Simulation summary

VSe2 (space group R3m) by rev-vdW-DF2 -> DOS near EF (about ±0.2 eV) 0.707 states/eV per atom, spin polarization around the Fermi energy -20.47 %, maximum local spin moment 0.744 μB
C6H14N8NiO2 (space group P2_1/c), at 4 GPa by SCAN (remark: doubtful) -> orientationally averaged effective hole mass (harmonic average) 3.529 mₑ
TiWPt2Al4 intermetallic (space group Pmm2), -3% biaxial strain in the (001) plane by PBEsol -> calculated Eg 0.0 eV
NaBrF6 (space group R-3m) by HSE06 (remark: doubtful) -> me* 1.89 mₑ
Mn5Pt intermetallic (space group Cmmm) by HSE06 -> calculated Eg 0.0 eV
Ta3Nb2MoC6 (space group P3m1) by PET-OMat-S (machine-learned potential) -> formation energy -0.5 eV per atom
WMnFeZn intermetallic (space group F-43m) by WC -> DOS near EF (about ±0.2 eV) 0.878 states/eV per atom, average electron speed at the Fermi level 1.818 10⁵ m/s, spin polarization around the Fermi energy -80.65 %, maximum local spin moment 0.648 μB
V3GaC (space group Pm-3m), on the lattice of Ti3GaC by TPSS -> net spin moment 0.5 Bohr magnetons per atom
Au7In2Ga2 intermetallic (space group C2/m) by HSE06 -> formation energy -0.1 eV per atom
potassium rhenium bromide KReBr6 (space group R-3) by PBEsol -> DOS near EF (about ±0.2 eV) 0.530 states/eV per atom, spin polarization around the Fermi energy 99.75 %, maximum local spin moment 1.446 μB
zirconium titanium oxide ZrTi3O8 (space group Pm), +2.4% uniaxial strain along [010], other dimensions held by rigid-ion Morse (force field) -> strain energy 7.234 meV/atom, axial stress under uniaxial loading (tensile positive) 7.832 GPa
D1a TiCu4 by LDA (remark: doubtful: it includes the strain energy of another functional's geometry) -> formation energy -0.1 eV per atom [experimental value: TiCu4 (Pnma): formation enthalpy = -27.65 kJ/mol (calorimetry)]
KPdAu3C6N6 (space group P312) by r2SCAN (remark: doubtful) -> formation energy 0.3 eV per atom
HfPdBi intermetallic (space group P-62m) by AM05 -> cell volume per atom 21 A^3/atom
La5As4Sb (space group I4/mmm) by SCAN+rVV10 -> cell volume per atom 30 A^3/atom
Li2HPS4 (space group P1) by HSE06 -> me* 1.14 mₑ